hexagonal GaS, under biaxial strain of +2% in the (0001) plane by PBE+D3(BJ) => average volume per atom 22.4 Å^3/atom [measured: unstrained GaS (P63/mmc): volume 21.57 Å³/atom (diffraction)]
orthorhombic Ba<sub>2</sub>CdAs<sub>2</sub> (#36) by DFT (PBEsol) => unit-cell parameter a 4.555 Å, cell parameter along the b axis 17.18 Å, c 8.032 Å, density ρ 5.674 g/cm³, ⟨d<sub>NN</sub>⟩ 2.928 Å [measured: a = 4.592, b = 17.405, c = 8.053 Å (single crystal, single-crystal X-ray diffraction, on the paper's own axes)]
orthorhombic TaWSi<sub>2</sub> (#47), pressure: 3 GPa by PET-OMat-S (machine-learned potential) => average volume per atom 14.9 Å^3/atom
orthorhombic Pt<sub>2</sub>Pd<sub>2</sub>GeNi (#47) by DFT-LDA => DOS within ~0.2 eV of E<sub>F</sub> 0.950 states/eV per atom, spin polarisation in the vicinity of the Fermi level -30.91 %, largest on-site spin moment 0.484 Bohr magnetons
monoclinic ordered LiTa<sub>0.5</sub>Nb<sub>0.5</sub>O<sub>3</sub> (#5) by DFT (PBEsol) (remark: doubtful) => electron band mass 4.26 m_e
YGaAl2O6 (R3) by SevenNet-0 (machine-learned potential) => average volume per atom 10.4 Å^3/atom
AlBAs2 (R3m) by GLLB-SC => electron band mass 0.11 m_e
rhombohedral BiGaN<sub>2</sub> (#166) by r2SCAN meta-GGA => DOS within ~0.2 eV of E<sub>F</sub> 0.058 states/eV per atom
tetragonal NbZr<sub>2</sub>SiO<sub>8</sub> (#115) by MACE-MPA-0 (machine-learned potential) (remark: without LO-TO splitting) => highest-frequency Γ mode without LO–TO splitting 713 1/cm
monoclinic ordered Sn<sub>0.5</sub>Ge<sub>0.5</sub>S<sub>0.5</sub>Se<sub>0.5</sub> (#6) by r²SCAN+rVV10 => electron band mass 0.48 m_e
Sr2SnTiO6 (Pmm2) by PBE0+D3(BJ) => calculated band gap E<sub>g</sub> 4.64 eV
orthorhombic ordered Sn<sub>0.5</sub>Ge<sub>0.5</sub>Se (#36) by SCAN => electron band mass 0.22 m_e